formula, space group, case, functional, remark, result, measured
δ-WN, P-6m2, "(11-20) surface, 5.7 Å film", PET-OMat-S (machine-learned potential), -, γ_surf 1.67 J/m^2, -
AgAlSSe, Cc, "(010) surface, 8.3 Å film", PET-MAD-S 1.6 (machine-learned potential), -, γ_surf 0.46 J/m^2, -
Sr4As2O, I4/mmm, "(100) surface, 12.2 Å film", DFT-r2SCAN, doubtful: it includes the strain energy of another functional's geometry, γ_surf 0.85 J/m^2, -
tetragonal TaNbW2CN3, P4mm, -, DFT (LDA), -, calculated band gap 0.00 eV, -
orthorhombic ordered W0.75Mo0.25Se2, Pmm2, "Br atom occupying a Se lattice site (Br_{Se}) (site 4 of 4), with 6.25% bromine", WC, doubtful, net μ_spin per cell 0.126 μ_B; largest local magnetic moment (spin contribution) 0.060 μ_B, -
hexagonal ScSn3, P63/mmc, "(0001)-oriented surface, 11.3 Å thin film", DFT-r2SCAN, -, WF 3.87 eV, -
monoclinic ordered Al1.25In0.75NP, Cm, -, DFT-HSE06, doubtful: it includes the strain energy of another functional's geometry, mixing enthalpy with respect to Pmc21 In2NP and Pmc21 Al2NP 85.31 meV atom⁻¹, -
MnP-type NiSi, Pnma, "(001) surface, 14.0 Å film", DFT-PBE, -, density of states within about 0.2 eV of the Fermi energy 0.408 states/eV per atom, -
trigonal InGaAlAs3, P3m1, "(11-20)-oriented surface, 6.2 Å thin film", PET-OMAD-S (machine-learned potential), -, γ_surf 0.64 J/m^2, -
orthorhombic Y2ScSb3, Immm, -, DFT-r2SCAN, -, density of states within about 0.4 eV of the Fermi energy 0.138 states/eV per atom, -
orthorhombic FeNiB2, Pmn21, "(010)-oriented surface, 20.8 Å thin film", DFT-PBEsol, doubtful, density of states within about 0.2 eV of the Fermi energy 0.577 states/eV per atom, -
MgNiTi2O6, R3, "neutral Ti-on-Ni antisite, 40-atom cell", DFT-PBEsol, -, average nearest-neighbor outward relaxation at the defect site -0.069 Å; largest atomic shift in the host crystal 0.098 Å, -
chalcopyrite CuInSe2, -, "(110)-oriented surface, 6.2 Å thin film", DFT-r2SCAN, -, ionization energy 5.33 eV, "CuInSe2 (I-42d): ionisation energy = 5.65 eV (single crystal, (011) face, photoelectron spectroscopy)"
RuO2, P42/mnm, -, DFT-PBE, -, mean atomic volume 10.7 Å^3/atom, volume = 10.45 Å³/atom (diffraction)
orthorhombic MgSiN2, Pna21, -, DFT-PBEsol, -, lattice parameter along the a axis 5.276 Å; b lattice parameter 6.472 Å; cell parameter along the c axis 4.994 Å; density ρ 3.132 g/cc; mean nearest-neighbour distance 1.827 Å; avg. distance from Mg to its 4 NNs 2.093 Å, "a = 5.282, b = 6.459, c = 4.986 Å (293 K, powder XRD, on the paper's own axes), density = 3.12 g/cm³ (X-ray density, X-ray powder diffraction)"
tetragonal ordered Sr2Hf0.5Ti0.5NbO6, I4/mmm, -, DFT-PBEsol, -, density of states within about 0.4 eV of the Fermi energy 0.204 states/eV per atom, -